{"compound": "AlVB₄", "space_group": "No. 47", "method": "LAK", "volume [Å³/atom]": 8}
{"compound": "Ba₂YTaO₆ (barium yttrium tantalate)", "space_group": "No. 225", "method": "GW (G0W0@PBEsol)", "calculated band gap [eV]": 4.9, "measured": "band gap 4.6 eV (powder, diffuse reflectance)"}
{"compound": "Zr₂PbSrS₆", "space_group": "No. 25", "method": "PET-MAD-S 1.6 (machine-learned potential)", "lowest optical phonon at the zone centre (negative if imaginary) [cm⁻¹]": 37.27}
{"compound": "Hf₂SrBaO₆", "space_group": "No. 123", "system": "-1% biaxial strain in the (001) plane", "method": "DFT-PBEsol", "lattice constant a [Å]": 5.788, "lattice constant c [Å]": 4.151, "density [g/cm³]": 8.094, "mean distance to the nearest neighbour [Å]": 2.222, "shortest distance from Sr to its first shell of neighbours [Å]": 2.894, "longest distance from Sr to its first shell of neighbours [Å]": 2.897}
{"compound": "Fe₂CuAuAs₂", "space_group": "No. 115", "method": "PET-OMat-S (machine-learned potential)", "volume [Å³/atom]": 15}
{"compound": "Mo₂WVSi₈", "space_group": "No. 119", "method": "DFT-PBE", "lattice constant a [Å]": 4.532, "lattice constant c [Å]": 15.75, "density [g/cm³]": 6.688, "mean distance to the nearest neighbour [Å]": 2.589}
{"compound": "Ga₂TeSe", "space_group": "No. 187", "system": "P-6m2 order with 30% unlike pairs", "method": "PBE+D3(BJ)", "lattice constant a [Å]": 3.935, "lattice constant c [Å]": 16.28, "density [g/cm³]": 5.264, "mean distance to the nearest neighbour [Å]": 2.517}
{"compound": "NbTaO₅", "space_group": "No. 8", "system": "+2.25% shear strain between [100] and [010]", "method": "DFT-PBEsol", "energy relative to the unstrained cell [meV/atom]": 0.416, "shear stress [GPa]": 0.425}